Formula; Space group; System; experiment; Theory; Remark; Result
LiTi2N3; Cmcm; -; -; GGA-PBEsol; without LO-TO splitting; highest zone-center phonon 790 cm⁻¹
SnS2; P63/mmc; -; -; r2SCAN+rVV10; -; volume 22.7 Å³ per atom
SnAsBr; P3m1; -; -; r2SCAN+D3(BJ); -; volume 28.5 Å³ per atom
Ag3CuAl8; C222; +1.6% biaxial strain in the (001) plane, other dimensions held; -; GGA-PBE; doubtful; "density of states within about 0.4 eV of the Fermi level 0.342 states/eV per atom; energy relative to the unstrained cell 5.152 meV/atom"
AlBN2; P3m1; -4.5% biaxial strain in the (0001) plane; -; HSE; -; calculated smallest direct gap 6.224 eV
MgCdTe2; P4/mmm; -; -; PET-OMAD-S (machine-learned potential); -; lowest optical phonon at the zone centre (negative if imaginary) 26.42 cm⁻¹
Sr2Cu3InO7; Pmmm; at 8 GPa; -; r²SCAN; -; density of states within about 0.4 eV of the Fermi level 0.196 states/eV per atom
Ti2HfCN2; P-3m1; on the lattice of Ti2VCN2; -; GGA-PBE; -; "mean distance to the nearest neighbour 2.105 Å; mean distance from the Hf site to its 6 nearest neighbours 2.150 Å"
ReMoS2Se2; P3m1; -; -; PBE+D3(BJ); -; formation energy -0.55 eV per atom
Na3LiCl4; P-43m; -; -; MACE-MPA-0 (machine-learned potential); -; lowest optical phonon at the zone centre (negative if imaginary) 68.79 cm⁻¹
MgS; F-43m; -; -; r²SCAN; -; electron effective mass 0.28 electron masses
ZrTa2TiSi4; Pmm2; -0.75% uniaxial strain along [010]; -; GGA-PBE; -; "lattice constant a 3.661 Å; lattice constant b 7.573 Å; lattice constant c 4.665 Å; density 7.874 g/cm³; mean distance to the nearest neighbour 2.628 Å; shortest distance from Zr to its first shell of neighbours 2.669 Å"
Ag2TaNbO6; R3; +1.2% biaxial strain in the (0001) plane; -; GGA-PBEsol; -; electron effective mass 0.67 electron masses
TiRuO4; Cmmm; +3% biaxial strain in the (100) plane; -; GGA-PBE; -; "lattice constant a 6.482 Å; lattice constant b 6.862 Å; lattice constant c 3.057 Å; density 5.200 g/cm³; mean distance to the nearest neighbour 1.995 Å; shortest distance from O to its first shell of neighbours 1.970 Å"
CrTi4NbN6; P-3m1; -0.5% uniaxial strain along [0001]; -; GGA-PBEsol; -; "lattice constant a 2.992 Å; lattice constant c 14.44 Å; density 6.235 g/cm³; mean distance to the nearest neighbour 2.091 Å; shortest distance from Cr to its first shell of neighbours 2.047 Å; longest distance from Cr to its first shell of neighbours 2.047 Å"
WPI; -; 2D slab, -3% biaxial strain in its plane; -; r²SCAN; without LO-TO splitting; highest zone-center phonon 301 cm⁻¹
GeSi2N4; P21/m; at 5 GPa; -; HSE06@PBE; -; calculated band gap 5.45 eV
Sr2HfRuO6; P4/mmm; -; -; SevenNet-0 (machine-learned potential); without LO-TO splitting; highest zone-center phonon 755 cm⁻¹
high quartz (silica); -; -; SiO2 (rutile (stishovite), P42/mnm): highest zone-centre phonon 967 cm⁻¹ (Raman scattering); GGA-PBE; without LO-TO splitting; highest zone-center phonon 1154 cm⁻¹
Cd2AsBr; P3m1; -; -; SevenNet-0 (machine-learned potential); -; lowest optical phonon at the zone centre (negative if imaginary) 34.36 cm⁻¹
Na2SrSnO4; P-6m2; -; -; GGA-PBE; -; formation energy -1.74 eV per atom
TaNi; P4/nmm; at 7.5 GPa; -; GGA-PBEsol; -; "density of states within about 0.2 eV of the Fermi level 0.542 states/eV per atom; mean Fermi velocity 4.539 10⁵ m/s"
NbMoO4; Cmmm; on the lattice of NbTiO4; -; LDA; -; magnetic moment 0.05 μB per atom
PtNi2Si6; I4/mmm; at 4.5 GPa; -; GGA-PBE; -; density of states within about 0.2 eV of the Fermi level 0.281 states/eV per atom